Computed values

crystal, space group, system, method, remark, result, measured
AgZn2BO4, I-42m, -, DFT (r2SCAN), -, magnetic moment 0.00 μB per atom, -
Rb2LiSbCl6, Fm-3m, -, "diffusion Monte Carlo on cohesion (with LDA's fixed nodes, against r2SCAN)", -, diffusion Monte Carlo correction to the cohesive energy 0.00 eV/atom, -
PtGeSe, Pca2_1, -, hybrid DFT (HSE06), -, computed minimum direct band gap 1.54 eV; density 10.48 g/cm^3; energy relative to competing phases -172 meV per atom, density = 10.57 g/cm³ (X-ray density)
RaSrNBr, R-3m, -, r2SCAN+rVV10, -, density 6.14 g/cm^3; energy relative to competing phases 20 meV per atom; energy of cohesion 3.89 eV/atom, -
AgGaTeSe, I2_12_12_1, -, r2SCAN+rVV10, -, volume 27.2 Å³ per atom, -
Li2AgF5, C2/c, -, hybrid DFT (HSE06), -, computed minimum direct band gap 2.20 eV, -
lithium magnesium germanate(010), Pmn2_1, -, DFT (r2SCAN), -, ionization energy 6.53 eV, -
ZrNb7(10-14), R-3m, -, DFT (r2SCAN), -, γ_surf 2.35 J/m2, -
DyMn6Sn6, P6/mmm, -, DFT (r2SCAN), 4f moments left out; the magnetic order is undecided, maximum atomic magnetic moment μ_max 3.65 Bohr magnetons; magnetic polarization J 0.00 T; magnitude of the spin polarisation P at the Fermi energy 0.00 %; FM stabilisation energy against the most favourable competing order -1 meV per magnetic atom, "ordered moment = 9.97 μB (for Dy, quoted experimental value), saturation moment per atom = 0.2385 μB (4.2 K, high-field free-powder magnetisation)"
ThMgC, P4/nmm, -, DFT (r2SCAN), -, magnetic moment 0.00 μB per atom, -
Ho2GeCl2, P-3m1, -, r2SCAN+rVV10, -, density 6.14 g/cm^3; energy relative to competing phases -30 meV per atom, -
HfCoGe, Pnma, -, DFT (r2SCAN), -, density 11.35 g/cm^3; energy relative to competing phases -75 meV per atom; energy of cohesion 5.62 eV/atom; total DOS at the Fermi energy 0.41 per eV per atom, -
Li4SrP3, P4/mmm, -, derived from ABINIT (r2SCAN) and from the RPA on the volume (on r2SCAN's orbitals), -, RPA contraction 2.1 %, -
In2GeBi2, P-1, -, r2SCAN+rVV10, -, density 8.47 g/cm^3; energy relative to competing phases 144 meV per atom; energy of cohesion 2.78 eV/atom; total DOS at the Fermi energy 0.39 per eV per atom, -
Ca3MgFe2(CO3)6, P-3, -, DFT (r2SCAN), -, formation enthalpy -2.06 eV/atom, -
CaAs2, Pna2_1, -, DFT (r2SCAN), -, computed electronic band gap 1.16 eV, -
ordered Sn0.75Ge0.25(210), P-4m2, -, DFT (r2SCAN), -, γ_surf 0.73 J/m2, -
FeAu, P4/mmm, -, DFT (r2SCAN), -, formation enthalpy 0.11 eV/atom, -
Sc2GeSe, R-3m, -, r2SCAN+rVV10, -, formation enthalpy -1.45 eV/atom, -
CdAsP, C2, -, r2SCAN+rVV10, -, formation enthalpy -0.14 eV/atom, -
Ba2Sb2O7(100), Imma, -, r2SCAN+rVV10, -, γ_surf 1.76 J/m2, -
Cs2Ca3Br8, C2/m, -, GW (G0W0@r2SCAN), -, computed electronic band gap 7.40 eV, -
Hf2Ni3Al5(100), Cmc2_1, spin-restricted, DFT (r2SCAN), -, workfunction 4.62 eV, -
Sc3GaC, Pm-3m, -, DFT (r2SCAN), -, shear modulus μ 94 GPa; elastic modulus (E) 218 GPa, -